{"formula": "ReMo3S4Se4", "sg": "No. 44", "case": "neutral Mo monovacancy (next to 3 S and 3 Se), simulation box of 24 atoms", "xc": "DFT (r2SCAN)", "D(E) averaged from about 0.4 eV below to about 0.4 eV above E_F [states/eV per atom]": 0.407}
{"formula": "Nb16TiTa", "sg": "No. 12", "xc": "DFT (PBEsol)", "average volume per atom [Å^3/atom]": 17.4}
{"formula": "WTa", "sg": "No. 146", "xc": "SG4", "average volume per atom [Å^3/atom]": 17.0}
{"formula": "Al3Rh2Nb", "case": "(110) thin film, roughly 8 angstroms thick, using the ordered phase's crystallographic axes, outermost aluminum atoms replaced by silver", "xc": "DFT (PBEsol)", "⟨d_NN⟩ [Å]": 2.542, "thickness t measured between outermost atomic centres [Å]": 6.975, "minimum distance d_min from a substitution site to any atom in the rest of the slab [Å]": 2.636}
{"formula": "FeCo3Ge", "sg": "Cmcm", "case": "(001) surface, 4.0 Å film", "xc": "DFT (PBEsol)", "D(E) averaged from about 0.2 eV below to about 0.2 eV above E_F [states/eV per atom]": 1.038, "maximum atom-resolved spin moment [μB]": 2.792}
{"formula": "silver copper sulfide(100) surface", "sg": "No. 62", "case": "7.9 Å slab", "xc": "DFT (r2SCAN)", "⟨d_NN⟩ [Å]": 2.338, "film thickness measured between the outermost atomic centers [Å]": 6.941, "shortest interatomic distance d_min [Å]": 2.254}
{"formula": "CoNb3Hf3Sb2", "sg": "No. 189", "xc": "HSE12s", "D(E) averaged from about 0.4 eV below to about 0.4 eV above E_F [states/eV per atom]": 0.312}
{"formula": "PdTa5", "sg": "No. 65", "xc": "r²SCAN-L", "D(E) averaged from about 0.2 eV below to about 0.2 eV above E_F [states/eV per atom]": 0.883}
{"formula": "Zn3Ni2Ca", "sg": "No. 191", "experiment": "a = 8.981, c = 4.066 Å (single crystal, 298 K, single-crystal X-ray diffraction)", "xc": "DFT (r2SCAN)", "unit cell dimension a [Å]": 8.943, "c-axis length [Å]": 4.001}
{"formula": "zinc tungstate", "case": "(001) thin film, approximately 8 Å in thickness, {101}-oriented with respect to the parent tetragonal axes", "xc": "DFT (PBEsol)", "electron affinity [eV]": 5.01}
{"formula": "ordered Hg0.6Zn0.4Te", "sg": "No. 160", "xc": "DFT (r2SCAN)", "ΔE_f [eV/atom]": -0.32}
{"formula": "strontium orthostannate", "sg": "No. 64", "case": "Rh replacing Sn, substituted fraction x = 1/4", "xc": "MACE-MPA-0 (machine-learned potential)", "substitution energy [eV]": 3.25}
{"formula": "Ag2ClBr", "sg": "I-42d", "case": "I substituting for Cl, 1 in 8", "xc": "hybrid DFT (HSE06)", "remark": "doubtful: it includes the strain energy of another functional's geometry", "substitution energy [eV]": 0.32}
{"formula": "W3NbS7Se", "sg": "No. 156", "xc": "r²SCAN+D3(BJ)", "D(E) averaged from about 0.4 eV below to about 0.4 eV above E_F [states/eV per atom]": 0.203}
{"formula": "Bi2Ba2Se5", "sg": "No. 164", "xc": "v2-sregTM", "computed largest spacing between adjacent energy levels near the Fermi level [eV]": 0.703, "computed gap between the highest occupied and lowest unoccupied levels [eV]": 0.703}
{"formula": "Ba2UCoO6", "sg": "Fm-3m", "case": "S substituting for O, 1 in 24", "xc": "HISS", "total spin magnetic moment of the cell [μB]": 10, "maximum atom-resolved spin moment [μB]": 2.601}
{"formula": "Co2Rh3La2B4", "sg": "No. 69", "case": "neutral La monovacancy, simulation box of 33 atoms", "xc": "hybrid DFT (HSE06)", "D(E) averaged from about 0.4 eV below to about 0.4 eV above E_F [states/eV per atom]": 0.167}
{"formula": "MnNb5", "sg": "No. 123", "xc": "DFT (r2SCAN)", "unit cell dimension a [Å]": 3.197, "c-axis length [Å]": 9.828, "mass density [g/cc]": 8.587, "⟨d_NN⟩ [Å]": 2.761, "shortest interatomic distance d_min [Å]": 2.706}
{"formula": "Sb6STe8", "sg": "Cm", "xc": "PET-OMAD-S+D3(BJ) (machine-learned potential)", "ΔE_f [eV/atom]": -0.14}
{"formula": "V2Se3", "sg": "No. 8", "xc": "r²SCAN50", "computed largest spacing between adjacent energy levels near the Fermi level [eV]": 3.791, "computed gap between the highest occupied and lowest unoccupied levels [eV]": 3.791}
{"formula": "BiAg5Te6", "sg": "No. 12", "xc": "DFT (PBEsol)", "remark": "without LO-TO splitting", "highest Γ-point phonon frequency [cm-1]": 144}
{"formula": "Cd2Cu9Ca", "case": "(100) thin film, roughly 8 Å in thickness, outermost Cd sites occupied by Ag", "xc": "DFT (PBEsol)", "computed energy gap [eV]": 0.00}
{"formula": "ordered Ta0.625Nb0.375C", "sg": "No. 166", "case": "O replacing C (site 1 of 4), 12.5% O-doped", "xc": "hybrid DFT (HSE06)", "D(E) averaged from about 0.4 eV below to about 0.4 eV above E_F [states/eV per atom]": 0.274}
{"formula": "CsBH4", "case": "(001) film, about 14 Å thick (on the ordered crystal's own axes)", "xc": "PBEsol+D3(BJ)", "ionization potential (IP) [eV]": 6.37}